hybrid DFT (HSE06) gives the sodium thallium chloride Na$_7$TlCl$_8$ in P4/mmm a calculated band gap of 4.1 eV.
hybrid DFT (HSE06) predicts that Ba2CeRuO6 in Fm-3m has a calculated band gap of 1.8 eV.
DFT (r2SCAN) gives HfS in P63/mmc a calculated band gap of 0.0 eV.
DFT (r2SCAN) gives V5S9 in C2 a calculated band gap of 0.0 eV.
HSEsol predicts that the sodium lithium lead chloride NaLi$_6$Pb$_8$Cl$_{24}$ in P$\bar{1}$ has a calculated band gap of 2.1 eV.
hybrid DFT (HSE06) predicts that LiSr$_2$Mg$_2$ScN$_4$ in P2$_1$/c has a calculated band gap of 3.1 eV.
hybrid DFT (HSE06) predicts that RbKPdTeO$_5$ in C2/m has a calculated band gap of 3.6 eV.
r2SCAN+rVV10 gives the scandium nitride ScN in P6$_3$/mmc (no spin) a calculated band gap of 0.3 eV. In the lab, ScN (Fm-3m) shows a band gap of 0.9 eV.
hybrid DFT (HSE06) gives the indium aluminum fluoride InAlF$_4$ in I4/mcm a calculated band gap of 3.7 eV.
DFT-PBEsol gives BaSc$_{21}$B$_{24}$Sb$_6$N$_6$ in P$\bar{6}$2m a calculated band gap of 0.0 eV.
hybrid DFT (HSE06) gives the thallium tungsten oxide Tl$_2$WO$_4$ in P$\bar{1}$ a calculated band gap of 3.0 eV.
hybrid DFT (HSE06) gives W$_4$Te$_7$Se in P6$_3$mc a calculated band gap of 1.2 eV.
hybrid DFT (HSE06) predicts that Mg4CdO5 in C2/m has a calculated band gap of 4.5 eV.
hybrid DFT (HSE06) predicts that Ti$_2$ON$_2$ in P1 has a calculated band gap of 2.1 eV.
hybrid DFT (HSE06) gives the sodium aluminum hydride Na$_3$Al$_2$H$_9$ in P6$_3$/m a calculated band gap of 3.8 eV.
hybrid DFT (HSE06) predicts that Cs$_3$BSe$_3$ in R$\bar{3}$c has a calculated band gap of 2.9 eV.
hybrid DFT (HSE06) gives GeNb$_2$Te$_4$ in P$\bar{1}$ a calculated band gap of 0.2 eV.
evGW0 predicts that M-YTaO$_4$ in C2/c has a calculated band gap of 6.6 eV. Measurements on it find a band gap of 5.0 eV (transmittance).
hybrid DFT (HSE06) gives B$_7$AsP$_6$ in R3m a calculated band gap of 1.4 eV.
hybrid DFT (HSE06) gives the calcium telluride CaTe in P6$_3$/mmc a calculated band gap of 2.5 eV. When CaTe (Fm-3m) is measured, the optical gap is 4.1 eV.
DD-r2SCANH gives beta-Al2TiO5 in Cmcm a calculated band gap of 6.0 eV.
DFT (r2SCAN) gives Sr$_3$Si$_4$Se in Pnma a calculated band gap of 1.5 eV.
DFT (r2SCAN) predicts that the potassium terbium sulfide KTbS$_2$ in R$\bar{3}$m (remark: 4f levels left out) has a calculated band gap of 2.7 eV.
DFT (r2SCAN) gives Zn$_7$Sn(SH)$_8$Cl$_8$ in P1 a calculated band gap of 3.6 eV.